Calculations on Bi2SbS2 in C2/m with DFT (LDA) yield a calculated smallest valence-to-conduction band gap at the same k-point of 0.258 eV. With DFT (r2SCAN), we obtain for Ba2ZnSeO6 in Fm-3m, cubic (remark: doubtful: the gap is so narrow that the bands may be crossed or inverted) a calculated smallest valence-to-conduction band gap at the same k-point of 0.078 eV. With hybrid DFT (HSE06), we obtain for NaClF in I4/mmm, tetragonal a calculated smallest valence-to-conduction band gap at the same k-point of 3.705 eV. With DFT-PBEsol, we obtain for hexagonal GaP (+4.5% shear, axes [1-100] and [0001]) a calculated smallest valence-to-conduction band gap at the same k-point of 1.225 eV. Experimentally, GaP (P63mc) has a band gap of 2.19 eV (nanostructure, film, 10 K, photoluminescence excitation). Calculations on CsAlS2 in C2/c (-0.75% uniaxial strain along [010]) with PBE0-1/3 yield a calculated smallest valence-to-conduction band gap at the same k-point of 5.825 eV. Calculations on SrZnO2 in R-3m, rhombohedral ((10-10)-plane biaxial strain: +1%) with vdW-DF2 yield a calculated smallest valence-to-conduction band gap at the same k-point of 2.472 eV. Experimentally, SrZnO2 (Pnma) has a band gap of 3.95 eV (nanostructure, optical absorption edge). Calculations on SbS2 in C2/m with HSE06+D3 yield a calculated smallest valence-to-conduction band gap at the same k-point of 2.243 eV. With PBEsol0, we obtain for Ga3Al2N2P3 in Cm a calculated smallest valence-to-conduction band gap at the same k-point of 1.492 eV. Calculations on Sb2O3 in P-421c, tetragonal with DFT (r2SCAN) yield a calculated smallest valence-to-conduction band gap at the same k-point of 2.697 eV. Experimentally, Sb2O3 (Pccn) has an optical gap of 3.32 eV (taking the transition as direct, at an unstated temperature, by diffuse reflectance, on a powder). Calculations on Ga2AlB2P5 in R3m with hybrid DFT (HSE06) yield a calculated smallest valence-to-conduction band gap at the same k-point of 1.653 eV. Calculations on NaBaLaBr6 in P3, trigonal ((0001)-plane biaxial strain: -1%) with M08-HX yield a calculated smallest valence-to-conduction band gap at the same k-point of 7.292 eV. With PBE0, we obtain for C2H6Se6 in P21/c, monoclinic (under 2 GPa) (remark: doubtful) a calculated smallest valence-to-conduction band gap at the same k-point of 1.151 eV. Calculations on AlB2N3 in P-6m2, hexagonal with r2SCAN+rVV10 yield a calculated smallest valence-to-conduction band gap at the same k-point of 0.294 eV. With hybrid DFT (HSE06), we obtain for RbCoC4O4 in I-4, tetragonal (keeping the CsCoC4O4 lattice) a calculated smallest valence-to-conduction band gap at the same k-point of 5.069 eV. Calculations on ZrPtSnSe6 in P3m1, trigonal with hybrid DFT (HSE06) yield a calculated smallest valence-to-conduction band gap at the same k-point of 1.243 eV. With PBE0, we obtain for Sr3Sb2O8 in R-3m, rhombohedral a calculated smallest valence-to-conduction band gap at the same k-point of 5.179 eV. With DFT (LDA), we obtain for SnPtS4 in P3m1 (-1% biaxial strain in the (0001) plane) a calculated smallest valence-to-conduction band gap at the same k-point of 1.365 eV. With hybrid DFT (HSE06), we obtain for Sn4SeS3 in Pm (-2.4% biaxial strain in the (010) plane) a calculated smallest valence-to-conduction band gap at the same k-point of 0.971 eV. In the lab, SnS0.75Se0.25 (alloy, orthorhombic, Pnma) shows a smallest direct gap of 1.2 eV (film, UV-Vis transmission). Calculations on Cd4GeSiO8 in P2/m, monoclinic with DFT-PBEsol yield a calculated smallest valence-to-conduction band gap at the same k-point of 0.788 eV. Calculations on CsSnF3 in R3c, rhombohedral with HSE06@PBE yield a calculated smallest valence-to-conduction band gap at the same k-point of 4.775 eV. With r2SCANh, we obtain for CsNbO3 in P4mm, tetragonal a calculated smallest valence-to-conduction band gap at the same k-point of 3.678 eV. Calculations on Zn2Bi2O7 in C2/m, monoclinic (keeping the Zn2V2O7 lattice) with DFT (r2SCAN) yield a calculated smallest valence-to-conduction band gap at the same k-point of 0.464 eV. With SCAN+rVV10, we obtain for monoclinic Cu2SiS3 in Cc, monoclinic (under 2.5 GPa) a calculated smallest valence-to-conduction band gap at the same k-point of 1.753 eV. Experiment gives Cu2SiS3 (Cc) at ambient pressure a band gap of 2.56 eV (powder). With DFT (r2SCAN), we obtain for Ag2HgGeSOTe2 in P1, triclinic ((001)-plane biaxial strain: +1%, cell clamped out of plane) (remark: doubtful: it relaxed to a cell whose proportions differ from the given one's by over 8%) a calculated smallest valence-to-conduction band gap at the same k-point of 0.152 eV. Calculations on GaIn3AlN5 in R3m, rhombohedral (keeping the ScIn3AlN5 lattice) with hybrid DFT (HSE06) yield a calculated smallest valence-to-conduction band gap at the same k-point of 1.031 eV. Calculations on Cu2HgZrS2Te2 in C2 (-0.75% uniaxial strain along [001]) with revPBE0 yield a calculated smallest valence-to-conduction band gap at the same k-point of 1.819 eV. Calculations on α-quartz GeO2 (-3% uniaxial deformation along [0001]) with DD-r2SCANH yield a calculated smallest valence-to-conduction band gap at the same k-point of 7.562 eV. In experiments on unstrained GeO2 (hexagonal, quartz type, P3121), the band gap is 6.6 eV. With GLLB-SC, we obtain for PbHgS2 in P21/m, monoclinic a calculated smallest valence-to-conduction band gap at the same k-point of 1.417 eV. With optB88-vdW, we obtain for CsPo in Pbam (+1% biaxial strain in the (001) plane) a calculated smallest valence-to-conduction band gap at the same k-point of 0.688 eV. Calculations on GaBN2 in P3m1, trigonal with rMS-RPBEl yield a calculated smallest valence-to-conduction band gap at the same k-point of 3.395 eV. With evGW0@PBEsol, we obtain for La2TaNbO8 in P2 (+0.75% shear strain between [100] and [010]) a calculated smallest valence-to-conduction band gap at the same k-point of 6.052 eV. Calculations on Bi4As2O3 in P-3m1, trigonal with HISS yield a calculated smallest valence-to-conduction band gap at the same k-point of 1.290 eV.